compound; space group; system; functional; calculated smallest direct gap [eV]; lab value
Cd2Hg2ZnSe5(100) slab; I-4m2, #119; 6.4 Å thin film; HISS; 1.912; -
SiP; R3m; sheet, 2 layers; HSE06+D3; 2.751; bulk SiP (Cmc21): band gap 1.71 eV
ordered MoSe0.5Te1.5; C2/m, #12; atomically thin sheet, 2 layers thick; r²SCAN+rVV10; 1.164; -
CsClF6(11-20) slab; R-3, #148; 15.8 Å thin film; HSEsol; 4.441; -